DFT results

formula & symmetry & system & observed & theory & remark & result \\
\hline
cubic perovskite sodium magnesium trifluoride & - & - & - & LDA & - & calculated energy gap 5.84 eV \\
Y2Si2O7 & Fd-3m & at 6 GPa & Y2Si2O7 (C2/m) at ambient pressure: volume 12.92 Å³/atom (280 K, diffraction) & CHGNet 0.3.0 (machine-learned potential) & - & cell volume per atom 10.2 Å³/atom \\
rhombohedral Na$_3$SbS$_3$ (sodium thioantimonate(III)) & R3c & at 2 GPa & - & GLLB-SC & - & calculated energy gap 4.02 eV \\
tetragonal W$_2$NiCuAl$_4$ & P4/mmm & +1.6% biaxial strain in the (001) plane, other dimensions held & - & GGA-PBEsol & - & near-Fermi-level density of states (DOS, window half-width ≈ 0.2 eV) 0.796 states/eV per atom; strain energy per atom 7.999 meV atom⁻¹; half-trace of the in-plane stress tensor (compression negative) 5.740 GPa \\
rhombohedral ordered In$_{0.5}$Al$_{0.5}$As$_{0.5}$Sb$_{0.5}$ & R3m & - & - & PET-MAD-S 1.6 (machine-learned potential) & - & formation enthalpy -0.34 eV per atom \\
fluorite calcium difluoride & - & +4.5% shear strain between [001] and [110] & unstrained CaF2 (Fm-3m): refractive index 1.4 (at 4000 nm); unstrained CaF2 (fluorite, Fm-3m): electronic permittivity 2.044 (200 K) & r²SCAN & - & min. optical phonon freq. at Γ (imag. as negative) 240.4 cm-1; average high-frequency dielectric constant 2.192; orientationally averaged refractive index in the long-wavelength limit 1.481 \\
tetragonal Co$_4$Hf$_4$Si$_7$ & I4/mmm & - & - & r²SCAN & - & cell volume per atom 13.6 Å³/atom \\
FeGe2Te2Se & P1 & - & - & GGA-PBEsol & not the ground state & formation enthalpy 0.04 eV per atom \\
orthorhombic ordered Hf$_{0.5}$Zr$_{0.5}$O$_2$ & Pban & - & - & SCAN & - & calculated energy gap 4.76 eV \\
orthorhombic Hf$_4$W$_3$ & Imm2 & - & - & LDA & - & volumetric mass density 16.59 g/cm3; average nearest-neighbor distance ⟨d$_{NN}$⟩ 2.668 Å; lattice parameter a 2.798 Å; b 4.687 Å; c lattice constant 19.32 Å; average distance from the W site to its 12 nearest neighbors 2.944 Å \\
BiInS$_3$ & - & ultrathin sheet & - & GGA-PBEsol & - & calculated min. direct gap 1.784 eV \\
tetragonal ordered AlP$_{0.5}$As$_{0.5}$ & P$\bar{4}$m2 & +1.8% shear strain between [100] and [001] & - & GFN1-xTB (tight binding) & - & strain energy per atom 0.944 meV atom⁻¹; τ$_{shear}$ 0.780 GPa \\
tetragonal SrTiO3 & I4/mcm & +1% uniaxial strain along [001] & - & GGA-PBEsol & - & strain energy per atom 0.984 meV atom⁻¹; σ (uniaxial, tension positive) 2.631 GPa \\
anti-CdI2-type Ti2O & P-3m1 & at 2 GPa & - & GFN1-xTB (tight binding) & - & near-Fermi-level density of states (DOS, window half-width ≈ 0.2 eV) 1.980 states/eV per atom; mean magnitude of the group velocity on the Fermi surface 0.813 10⁵ m/s \\
In2Al2P3As & R3m & - & - & RPBE & doubtful & m$_e$* 0.12 mₑ \\
Mn3Cu2O5 & R-3m & - & - & MACE-MPA-0 (machine-learned potential) & - & min. optical phonon freq. at Γ (imag. as negative) -106.9 cm-1 \\
orthorhombic AlB$_2$P$_3$ & Cmc2$_1$ & at 16 GPa & - & PET-OMat-S (machine-learned potential) & - & cell volume per atom 12.8 Å³/atom \\
L12 AuCu3 & Pm-3m & -0.8% biaxial strain in the (001) plane & unstrained AuCu3 (Pm-3m): volume 13.08 Å³/atom (diffraction) & GGA-PBEsol & - & cell volume per atom 12.9 Å³/atom \\
trigonal GaAlNAs & P3m1 & -3% biaxial strain in the (0001) plane, other dimensions held & - & r²SCAN & - & half-trace of the in-plane stress tensor (compression negative) -7.757 GPa \\
trigonal ScCu$_2$InO$_4$ & P$\bar{3}$m1 & - & - & GGA-PBEsol & - & G$_{Hill}$ 41.89 GPa; modulus of elasticity (Hill average) 114.4 GPa; C$_{11}$ 196.9 GPa; C$_{12}$ 75.48 GPa; C$_{13}$ 109.6 GPa \\
CoCl$_2$ (cobalt dichloride) & - & ultrathin sheet & - & HSE06 & - & maximum local spin moment 2.681 μB \\
Ti2CN & P3m1 & - & - & GGA-PBEsol & - & near-Fermi-level density of states (DOS, window half-width ≈ 0.4 eV) 0.307 states/eV per atom \\
cubic SiO$_2$ (silicon dioxide) & P2$_1$3 & +1.2% uniaxial strain along [110] & unstrained SiO2 (P213): volume 15.29 Å³/atom (diffraction) & PET-OMat-S+D3(BJ) (machine-learned potential) & - & cell volume per atom 14.1 Å³/atom \\
rhombohedral Si$_7$Ge$_3$Sn$_4$ & R3m & at 1.5 GPa & - & r²SCAN & - & (V − V$_0$)/V$_0$ -2.111 % \\